| formula | symmetry | system | method | remark | electron-phonon resistivity at 300 K [uOhm cm] | expt. |
|---|---|---|---|---|---|---|
| blue gold (AuIn₂) | - | - | r²SCAN | - | 7.8 | resistivity = 8 μΩ cm (295 K, quoted from Jan et al.) |
| L12 LaPd₃ | Pm3̄m | - | GGA-PBEsol | - | 7.3 | - |
| WVC2 | Pmm2 | - | GGA-PBEsol | - | 28.2 | - |
| rock salt YS | Fm3̄m | uniaxial strain ∥ [110]: +2% | GGA-PBEsol | doubtful | 20.0 | - |
| OsO₂ | P4₂/mnm | - | GGA-PBEsol | - | 30.3 | resistivity = 60 μΩ cm (single crystal, 300 K, approximate value) |
| beta-brass (CuZn) | Pm-3m | at 8 GPa | r²SCAN | - | 3.3 | CuZn (Pm-3m) at ambient pressure: resistivity = 5 μΩ cm |
| Cu3Au-type ScPt₃ | - | uniaxial strain ∥ [001]: +3% | GGA-PBEsol | - | 16.3 | - |
| AlB2-type ScB₂ | - | - | GGA-PBEsol | - | 7.8 | resistivity = 55 μΩ cm (293 K, approximate, read from a figure) |